Calculated properties

[HSE] sodium nitrite (NaNO₂) (space group Pmmn): calculated minimum direct band gap = 4.29 eV [expt.: NaNO2 (Imm2): optical gap 3.22 eV (77 K, optical absorption onset)]
[DD-r2SCANH with spin-orbit coupling] Ba1 Be1 O4 Si1 (space group P2₁3): Eg^dir − Eg (DD-r2SCANH) = 0.00 eV
[r²SCAN] Al1 Ca1 Sn1 (space group P6₃/mmc): K0 = 47 GPa
[GGA-PBE] strontium nickelate (SrNiO₃) (space group P6₃mc): mass density = 5.17 g/cm3, energy relative to competing phases = -66 meV per atom, atomization energy per atom = 4.82 eV per atom
[r²SCAN] MgBe4S5 (space group I-4): formation energy from the elements = -1.26 eV per atom
[r²SCAN] Ga2 Ir1 Li4 (space group R-3m): magnetic moment = 0.00 μB/atom
[r2SCAN+rVV10] As2 Ni1 O6 (space group P-31m): formation energy from the elements = -1.38 eV per atom
[HSE] B1 Be2 F2 Na1 O3 (space group R3): calculated band-gap energy = 8.57 eV
[r2SCAN+rVV10] Cs1 Se5 Ta1 (space group P2₁): formation energy from the elements = -0.75 eV per atom
[r²SCAN] Mn1 P2 Sr2 (space group Ibam): mass density = 3.84 g/cm3, energy relative to competing phases = -43 meV per atom, atomization energy per atom = 3.89 eV per atom
[r²SCAN] Al1 Si1 Zr2 (space group I4₁md): magnetic moment = 0.00 μB/atom
[r²SCAN] Heusler LuPd₂Pb (space group Fm-3m): mass density = 12.72 g/cm3, energy relative to competing phases = 15 meV per atom, atomization energy per atom = 4.54 eV per atom, N(EF) = 0.42 per eV per atom
[r2SCAN+D4] C2 F2 S4 (space group P-1): mass density = 2.06 g/cm3, energy relative to competing phases = 456 meV per atom
[r2SCAN+rVV10] Li1 O1 Si1 (space group P-3m1): formation energy from the elements = -1.67 eV per atom
[HSE] Rb1 Sc1 Te2 (space group P-3m1): calculated band-gap energy = 1.63 eV
[r2SCAN+U] K2 Mn1 O3 (space group Cmcm): formation energy from the elements = -1.84 eV per atom
[r2SCAN+U+rVV10] tungsten(V) oxytribromide (WOBr₃) (space group P4₂/mnm): formation energy from the elements = -1.02 eV per atom [expt.: WOBr3 (phase not stated): formation enthalpy -527 kJ/mol, or -1.09 eV/atom (single crystal)]
[PBE0] F6 In1 Na1 Tl2 (space group Fm-3m): volume = 16.8 Å^3/atom
[r²SCAN] SrSc2O4 (space group Cmcm): magnetic moment = 0.00 μB/atom
[HSE] barium hydride iodide (BaHI) (space group P4/nmm): calculated band-gap energy = 3.58 eV
[GGA-PBE] B6 Mn2 Re1 (space group Cmcm): rigidity modulus = 240 GPa, E = 568 GPa
[r²SCAN] Cs3InCl6 (space group P21/c): electronic contribution to the dielectric constant from r2SCAN = 2.58
[r²SCAN] Rb2 S2 Zn1 (space group Ibam): volume = 28.9 Å^3/atom
[GGA-PBE] Nb7 Rh1 (space group I4/mcm): magnetic moment = 0.00 μB/atom
[GGA-PBE] Mn1 Pd3 (space group P6₃/mmc): volume = 15.1 Å^3/atom [expt.: Mn1 Pd3 (I4/mmm): volume 14.83 Å³/atom (diffraction)]
[r²SCAN] Ga1 Ni1 V2 (space group Ama2): formation energy from the elements = -0.22 eV per atom
[r2SCAN+rVV10] K1 Np2 Se6 (space group Immm): volume = 27.9 Å^3/atom [expt.: volume 26.72 Å³/atom (296 K, diffraction)]
[r2SCAN+U] As1 Co1 O4 (space group Cmcm), element: Li: mean binding energy of lithium in the interstices = 4.26 eV per atom, mean lithium intercalation potential = 4.26 V, volume increase of the Li-filled structure relative to the unfilled host = 8.4 %, inserted Li per f.u. = 1, energy above competing phases after full Li insertion = -3 meV per atom
[r²SCAN] TaRhSn (space group P-62m): volume = 17.2 Å^3/atom
[r²SCAN] Ag2 F6 Na1 (space group P1): magnetic moment = 0.05 μB/atom
[HSE] PbF2 (space group P-62m): calculated minimum direct band gap = 4.45 eV [expt.: PbF2 (CaF2 type, Fm-3m): band gap 5.0 eV (approximate)]
[r²SCAN] lanthanum orthoborate (LaBO₃) (space group R-3c): electronic contribution to the dielectric constant from r2SCAN = 3.26